PET-OMAD-S (machine-learned potential) predicts that SnSi5 [No. 156] has a volume of 22 Å³/atom.
PET-OMat-S (machine-learned potential) predicts that PdNiAl4 [No. 123] has a volume of 16 Å³/atom.
PBE gives Ge2Sn5C [No. 6] a volume of 28 Å³/atom.
rigid-ion Morse (force field) gives Ruddlesden–Popper Sr3Ti2O7 [No. 139] ((001) biaxial strain, ε = -1%) a volume of 13 Å³/atom. In experiments on unstrained Sr3Ti2O7 (I4/mmm), the volume is 12.92 Å³/atom (diffraction).
PBEsol gives CdBe4S5 [No. 160] a volume of 16 Å³/atom.
vdW-DF-cx gives CuBiSCl2 [No. 63] a volume of 21 Å³/atom. Experimentally, it has a volume of 21.81 Å³/atom (diffraction).
PBE gives Ta2O5 [Cmmm] a volume of 14 Å³/atom. When Ta2O5 (Pmmm) is measured, the volume is 12.73 Å³/atom (diffraction).
optB88-vdW gives HfMoN2 [No. 187] a volume of 11 Å³/atom.
PBE+U predicts that Pb5TiV4O15 [No. 35] has a volume of 14 Å³/atom.
r2SCAN+D4 gives LiMg2Ag [No. 225] a volume of 18 Å³/atom.
PBE predicts that HfMoO4 [No. 7] has a volume of 11 Å³/atom.
r2SCAN+D3(BJ) gives Ta2TiMoS8 [No. 25] ((010) biaxial strain, ε = -0.5%) a volume of 19 Å³/atom.
PBE gives In2ScAlO6 [Cm] a volume of 12 Å³/atom.
PBEsol predicts that CaMgGe2Si2 [No. 160] has a volume of 21 Å³/atom.
rigid-ion Morse (force field) predicts that alpha-Li2O ((110) biaxial strain, ε = +1.2%) has a volume of 8 Å³/atom. Measurements on unstrained Li2O (Fm-3m) find a volume of 8.26 Å³/atom (diffraction).
PET-MAD-S 1.6 (machine-learned potential) predicts that KLi2BN2 [I4/mmm] has a volume of 12 Å³/atom.